cubic SrTiO3 in Pm-3m, +2% uniaxial strain along [001]
functional: rigid-ion Morse (force field)
strain energy E<sub>s</sub>: 2.416 meV/atom
uniaxial stress σ (positive in tension): 3.141 GPa

WMoSe4 in P-3m1
functional: PBE
effective mass of electrons: 0.58 m0

AgZnPt<sub>2</sub> in P4/mmm, tetragonal, biaxial ε<sub>∥</sub> = -1%, (001) plane
functional: PBE
remark: without LO-TO splitting
highest-frequency Γ mode without LO–TO splitting: 211 cm⁻¹

TiAg<sub>2</sub>BaSe<sub>4</sub> in I222, orthorhombic, biaxial ε<sub>∥</sub> = -2%, (010) plane
functional: PET-MAD-S 1.6 (machine-learned potential)
strain energy E<sub>s</sub>: 3.650 meV/atom
average of the two in-plane principal stresses (tension taken as positive): -1.109 GPa

Fe<sub>4</sub>RbCsAs<sub>4</sub> in Cmmm, orthorhombic, biaxial ε<sub>∥</sub> = -2.4%, (100) plane
functional: PBE
DOS at the Fermi level: 0.821 states/eV per atom
spin polarization near the Fermi level: -69.14 %
largest on-site spin moment: 0.941 μB
strain energy E<sub>s</sub>: 7.924 meV/atom
average of the two in-plane principal stresses (tension taken as positive): -2.586 GPa

TaSbO<sub>5</sub> in P2/m, monoclinic, biaxial ε<sub>∥</sub> = +0.8%, (001) plane
functional: MACE-MPA-0 (machine-learned potential)
atomic volume: 14.4 A^3/atom

GaInS<sub>2</sub>, 2D sheet, uniaxial Δa/a<sub>0</sub> = -0.5%, with a the shortest lattice vector
functional: PBEsol
computed lowest direct band-gap energy E<sub>dir</sub>: 1.943 eV

tetragonal AuCsCl<sub>3</sub> perovskite, uniaxial strain ∥ [001]: +2.4%
functional: PBEsol
mean transverse normal strain: -0.215 %

4H-silicon carbide
functional: PBEsol
atomic volume: 10.4 A^3/atom
observed: SiC (R3m): volume = 10.33 Å³/atom (diffraction)

SnO2 in P63/mmc
functional: revTPSS
atomic volume: 29.2 A^3/atom
observed: SnO2 (P42/mnm): volume = 11.91 Å³/atom (diffraction)

Pd<sub>3</sub>V in Fmmm, orthorhombic
functional: MACE-MPA-0 (machine-learned potential)
atomic volume: 14.8 A^3/atom
observed: Pd3V (I4/mmm): volume = 14.34 Å³/atom (diffraction)

GaIn<sub>5</sub>P<sub>6</sub> in P3m1, trigonal
functional: PBE
remark: doubtful: it includes the strain energy of another functional's geometry
enthalpy of formation: -0.26 eV atom⁻¹

Zn<sub>2</sub>CdTe<sub>3</sub> in C222<sub>1</sub>, orthorhombic, biaxial ε<sub>∥</sub> = +1.5%, (100) plane
functional: revPBE+D3
effective mass of electrons: 0.08 m0

CaCdAsI in Pmm2, +3% uniaxial strain along [001]
functional: MACE-MPA-0 (machine-learned potential)
atomic volume: 38.8 A^3/atom

BaCaHf2O6 in P4/mmm
functional: PBEsol
atomic volume: 13.9 A^3/atom

ZnCuSe<sub>2</sub> in R3m, rhombohedral, biaxial ε<sub>∥</sub> = +2%, (0001) plane
functional: PW91
N(E) within ~0.2 eV of E<sub>F</sub>: 0.531 states/eV per atom
⟨v<sub>F</sub>⟩: 4.251 10⁵ m/s